Simulation summary

Q: What does r2SCAN meta-GGA give for Tl3InCl4 [R-3m]?
A: The clamped-ion permittivity ε_∞ computed with the r2SCAN functional is 5.47.

Q: What does r2SCAN meta-GGA give for HfSi [Cmcm]?
A: The transport spin polarization (negative if minority spins dominate) is 0.0 %.

Q: What does r2SCAN+rVV10 give for (H3O)UVO6 [P2_1/c]?
A: The static relative permittivity is 13.4.

Task: estimate the r2SCAN, from the Fermi surface result for Sr7Ti9P4O16 [P4/mmm].
Answer: average plasma frequency ω_p 2.06 eV

Q: What does r2SCAN meta-GGA give for CaSi(BO3)2 [R-3]?
A: The total magnetic moment per atom is 0.00 μB per atom.

Experimentally, Cu3NbS4 (P-43m) has a thermal conductivity of 2.71 W/(m K) (polycrystal, 323 K, laser flash).
Q: What does Boltzmann equation in PBEsol give for sulvanite-type Cu3NbS4?
A: The directionally averaged phonon thermal conductivity at room temperature calculated with PBEsol is 5.30 W m⁻¹ K⁻¹.

Q: What does r2SCAN meta-GGA give for Li2MgGeS4 [I-4]?
A: The cell volume per atom is 20.9 Å^3/atom.

Task: estimate the r2SCAN meta-GGA result for PtZr2N2 [I4/mmm].
Answer: heat of formation -1.55 eV per atom

Task: estimate the r2SCAN meta-GGA result for CsPd2Si2 [I4/mmm].
Answer: cell volume per atom 25.3 Å^3/atom

Q: What does r2SCAN meta-GGA give for Ca2Rh2Zn [C2/c]?
A: The total magnetic moment per atom is 0.00 μB per atom.

Q: What does HSE06 hybrid DFT give for KCuThSe3 [Cmcm]?
A: The theoretical band gap is 2.52 eV.

Task: estimate the r2SCAN+rVV10 result for K3Pb2Sn4H3 [P31m].
Answer: cell volume per atom 28.3 Å^3/atom

Task: estimate the r2SCAN meta-GGA result for MgAl2Si2 [I-42d].
Answer: heat of formation 0.02 eV per atom

Q: What does r2SCAN meta-GGA give for KTl4F5 [I4/m]?
A: The lowest optic-mode frequency ω_opt,min is 11 cm^-1, the lowest polar phonon frequency is 28 cm^-1 and the negative-permittivity bandwidth in the 30–330 cm⁻¹ range is 97 cm^-1.

Q: What does r2SCAN meta-GGA give for NbRhGe [Pnma]?
A: The volumetric mass density is 9.66 g/cc, the E_hull (compound itself excluded from the hull) is -114 meV per atom, the cohesive energy E_c is 5.92 eV per atom and the total density of states (TDOS) at E_F is 0.20 per eV per atom.

Q: What does r2SCAN+rVV10 give for ordered In0.5Al0.5Te [I4/mcm]?
A: The total magnetic moment per atom is 0.00 μB per atom.